hafnia (P42/nmc, no. 137)
functional: DFT-PBE
theoretical band gap: 4.73 eV
lab value: HfO2 (phase not stated): band gap 5.8 eV

ordered MoS0.25Se1.75 (P3m1, no. 156), biaxially strained by -3.6% in the (0001) plane, cell otherwise fixed
functional: PBE+D3(BJ)
theoretical band gap: 0.60 eV

Bi2TiWO8 (C2, no. 5), uniaxial strain ∥ [010]: +2.4%, transverse dimensions constant
functional: DFT-PBE
theoretical band gap: 2.23 eV

cubic potassium hexachlorostannate (Fm-3m, no. 225), uniaxial strain ∥ [111]: +2%, transverse dimensions constant
functional: SCAN
theoretical band gap: 2.96 eV

Nb2Zr3O10 (R-3m, no. 166), at 2 GPa
functional: DFT-PBE
theoretical band gap: 0.00 eV

SbI3 (P63), -3.6% uniaxial strain along [11-20], other dimensions held
functional: HSE06@PBE
theoretical band gap: 2.01 eV
lab value: unstrained SbI3 (R-3): band gap 2.2 eV

ordered BaHf0.5Zr0.5O3 (P4/mmm, no. 123), -2.4% biaxial strain parallel to (110)
functional: HSE06@PBE
theoretical band gap: 5.06 eV

stannite Cu2HgGeS4, +1.5% biaxial strain parallel to (001)
functional: revTPSS
theoretical band gap: 0.00 eV
lab value: unstrained Cu2HgGeS4 (high-temperature orthorhombic, Pmn21): band gap 1.6 eV

S3O4 (Pmmm, no. 47)
functional: DFT (r2SCAN)
theoretical band gap: 0.00 eV

GeSb2S4 (R3m, no. 160)
functional: DFT-PBE
theoretical band gap: 0.19 eV

Ruddlesden-Popper strontium orthotitanate
functional: DFT (r2SCAN)
theoretical band gap: 2.43 eV
lab value: band gap 3.46 eV (K2MgF4-type layered perovskite, powder, diffuse reflectance spectroscopy)

ZrTaW4N6 (P3m1), +1.5% biaxial strain in the (0001) plane, other dimensions held
functional: DFT-PBE
theoretical band gap: 0.00 eV

MgPbZnS3 (Imm2), at 6 GPa
functional: rev-vdW-DF2
theoretical band gap: 0.41 eV

W2MoSi6 (C222, no. 21)
functional: hybrid DFT (HSE06)
theoretical band gap: 0.36 eV

ScTeCl, sheet, +1% biaxial strain in its plane
functional: HSEsol
theoretical band gap: 1.74 eV

CuNbO3 (R3c, no. 161)
functional: DFT-PBE
remark: doubtful
theoretical band gap: 0.86 eV
lab value: CuNbO3 (C2/m): optical gap 2.0 eV (at an unstated temperature)